DFT results

| crystal | space group | system | measured | functional | remark | calculated energy band gap [eV] |
|---|---|---|---|---|---|---|
| 3C-SiC(110) surface | F-43m | d_slab = 4.6 Å, hydrogen termination | bulk SiC (F-43m): band gap 2.3 eV | HSE06@PBE | - | 3.7 |
| Bi | - | (11-20)-oriented film, approximately 14 Å thick, with Sn on the outermost Bi sites | - | DFT (PBE) | - | 0.0 |
| In3Al3P3Sb2As | P31m | (10-10) surface, 18.9 Å film | - | B3LYP | - | 1.4 |
| ScInGa2Al4O12 | P1 | - | - | HSE06 hybrid DFT | - | 5.1 |
| Ti2CN(001) surface | Pmmn | 18.1 Å thick film | - | DFT (PBEsol) | - | 0.0 |
| TaSi2C3 | P3m1 | - | - | DFT-LDA | - | 0.0 |
| Ta4N5 | I4/m | - | - | DFT (PBE) | - | 0.0 |
| In2SeS | Pm | free-standing 2D crystal, 1L | - | PBE+D3 | - | 1.7 |
| Fe8S4TeSe3 | - | sheet | - | DFT (PBEsol) | - | 0.0 |
| B1 KH(001) surface | - | 22.4 Å thick film | - | HSE06 hybrid DFT | doubtful: the cell, or its vacuum, may be too small for this result | 3.8 |
| AlCu(001) surface | C2/m | 13.0 Å thick film | bulk AlCu (body-centered orthorhombic): band gap 0 eV (metallic, no gap) | DFT-LDA | - | 0.0 |
| HfZrO4 | P21 | (001) surface, 15.6 Å film | - | PBE0@PBE | - | 5.2 |
| MoFePt2(110) surface | P4/mmm | 5.7 Å thick film | - | DFT (PBEsol) | - | 0.0 |
| AlGa3As4 | Cm | - | Ga0.75Al0.25As (alloy, F-43m): band gap 1.81 eV (film, 300 K, direct, reflectivity) | PBE+D3 | - | 0.4 |
| scheelite-type LuVO4 | I4_1/a | - | LuVO4 (I41/amd): band gap 3.87 eV (luminescence excitation spectra) | DFT (PBE) | - | 2.5 |
| GeSe | - | free-standing 2D crystal | - | HSE06@PBE | - | 1.4 |
| Pb4Sn4S4Te3Se | R3m | - | - | HSE06 hybrid DFT | doubtful: the step to a band edge, which was taken from another method's bands, may not hold here | 0.0 |
| AgNO2 | Imm2 | sheet, 1 layer | - | DFT-LDA | - | 0.4 |
| Pb2STe | R-3m | - | - | HSE06 hybrid DFT | - | 0.8 |
| Ni2ZnGa | - | (110) film, about 8 Å thick, with In for the outermost Ga | - | DFT-LDA | - | 0.0 |
| nantokite (CuCl) | - | (110) surface, 3.8 Å thick film | bulk CuCl (F-43m): band gap 3.4 eV (4 K) | DFT (PBEsol) | - | 1.4 |
| CaMg2Bi2 | P-3m1 | - | - | DFT (PBE) | doubtful | 0.4 |
| Mg2Sb2Se3S3 | - | free-standing 2D crystal | - | PBE+D3 | - | 1.1 |
| L12 Pt3Mn | Pm-3m | - | - | WC | - | 0.0 |
| InGaSSe | P3m1 | free-standing 2D crystal, 2L | - | HSE06@PBE | - | 2.1 |
| LiAgF2(11-20) surface | P6_3/mmc | 7.3 Å thick film | - | PBE+D4 | - | 1.9 |
| Ga2AlAs3 | P3m1 | - | - | PBE+D3(BJ) | - | 0.7 |
| MgZnO2(100) surface | Cmmm | 11.8 Å thick film | MgZnO2 (alloy, P63mc): band gap 4.5 eV (film) | DFT (PBE) | - | 0.0 |
| InAl2Sb3 | P3m1 | - | - | HSE06@PBE | - | 1.1 |
| B2Nb2S7O | Cm | - | - | DFT (PBEsol) | - | 0.3 |
| Hf4Se5S3 | - | free-standing 2D crystal | - | GLLB-SC | - | 1.3 |
| Fe4Co | I4/mmm | (001) surface, 7.1 Å film | - | DFT (PBE) | - | 0.0 |